| crystal | symmetry | system | method | remark | result | observed |
|---|---|---|---|---|---|---|
| MnO2 | Pbcn | (111) surface | r2SCAN+U | - | surface energy per unit area 1.55 J m⁻² | - |
| TiGe3 | P21/m | - | r2SCAN | - | ρ 5.76 g/cm^3; E_compound − E_competing phases 76 meV per atom; cohesive energy 4.34 eV per atom; DOS at the Fermi level 0.18 per eV per atom | - |
| La2Cr2B3 | Cm | - | r2SCAN | - | magnetic moment 0.00 μ_B/atom | - |
| BaTa5Ni3 | Pbcm | - | r2SCAN | - | ρ 11.43 g/cm^3; E_compound − E_competing phases 71 meV per atom; cohesive energy 6.36 eV per atom; DOS at the Fermi level 0.95 per eV per atom | - |
| PbNiO3 | Fd-3m | - | r2SCAN | - | ρ 8.81 g/cm^3; E_compound − E_competing phases 240 meV per atom; cohesive energy 4.05 eV per atom; DOS at the Fermi level 0.49 per eV per atom | - |
| Mn3CoSi4 | R3 | (01-12) surface | r2SCAN | - | surface energy per unit area 1.78 J m⁻² | - |
| Ni3Sn-type ZrNi3 | - | - | BEEF-vdW | - | V/N 13.4 A^3/atom | volume 13.13 Å³/atom (diffraction) |
| BaMnFe4O8 | P31c | - | r2SCAN+U | - | shear elastic modulus 53 GPa; modulus of elasticity in tension 141 GPa | - |
| LiMn2O4 | Pnma | - | r2SCAN+U | - | maximum atomic magnetic moment μ_max 3.31 Bohr magnetons; saturation magnetization 1.22 T; lowest energy among non-FM spin configurations, referenced to FM 5.3 meV per magnetic atom | - |
| MgBO2F | Pbca | gap: G0W0, wavelength: 150, thickness: 500 | r2SCAN | - | computed Kane energy at the minimum direct band gap 0.00 eV | - |
| AgInSe2 | R-3m | - | r2SCAN | - | heat of formation -0.47 eV per atom | AgInSe2 (I-42d): formation enthalpy -241.8 kJ/mol, or -0.6265 eV/atom |
| gadolinium gallium garnet (Gd3Ga5O12) | - | - | r2SCAN | the magnetic order is undecided | magnetic moment 0.00 μ_B/atom | - |
| BaCaPtAs2 | C2/m | - | r2SCAN | - | magnetic moment 0.00 μ_B/atom | - |
| ReIr2 | I41/amd | - | r2SCAN | - | compression modulus 380 GPa | - |
| Ag2ZnSnS4 | I-42m | - | HSE06 | - | computed direct band gap 1.34 eV | - |
| Zr2MoO6 | P-1 | - | r2SCAN+U | - | shear elastic modulus 107 GPa; modulus of elasticity in tension 279 GPa | - |